First-principles data

crystal; space group; case; theory; remark; result; experiment
ordered K1.75Na0.25O; Imm2, No. 44; -; r²SCAN; doubtful; hole mass (harmonic mean over directions) 4.817 m_e; -
KAs4N3O6; P6/mmm, No. 191; -; SOGGA; -; median energy of the optical transitions 6.969 eV; -
Na2IrF6; P-31m, No. 162; -0.5% equibiaxial strain in (0001); r²SCAN; -; volume 13.1 Å³ per atom; -
calcium ferrite-type CaAl2O4; Pnma, No. 62; under an applied pressure of 12 GPa; r²SCAN; -; volume 8.9 Å³ per atom; CaAl2O4 (P21/c) at ambient pressure: volume 12.73 Å³/atom (diffraction)
Ti3V2Hf3; Immm; -; SOGGA; -; density of states within about 0.2 eV of the Fermi level 1.918 states/eV per atom; -
PbZn7O8; P3m1, No. 156; (0001) plane strained biaxially by +4.5%, remaining dimensions unchanged; LAK; -; computed smallest direct gap 2.322 eV; -
MoCo4Al5; P4/mmm, No. 123; (001) plane strained biaxially by +2.4%, remaining dimensions unchanged; HSE03; -; "density of states within about 0.2 eV of the Fermi level 0.366 states/eV per atom; energy relative to the unstrained cell 19.37 meV/atom; mean in-plane stress, positive in tension 10.28 GPa"; -
CuC4N6; P42/mnm; -; LDA; -; "hole mass (harmonic mean over directions) 2.139 m_e; largest spin moment on one atom 0.632 μB"; CuC4N6 (Pnnm): ordered moment 1.05 μB (powder, for Cu)
C12H12N2Te2; P-1, No. 2; under an applied pressure of 2 GPa; HSE06+D3(BJ); -; computed band gap 1.94 eV; -
PdNiGe2; P21/m, No. 11; -; rSCAN; -; density of states within about 0.2 eV of the Fermi level 0.325 states/eV per atom; -
SnHgZn2Te2Se2; P1, No. 1; -; r²SCAN; -; electron effective mass 0.46 electron masses; -
B2 PdAl; Pm-3m; +1.6% biaxial strain in the (001) plane; LDA; doubtful: the k-mesh, or the interpolation on it, may be too coarse; volume 13.9 Å³ per atom; -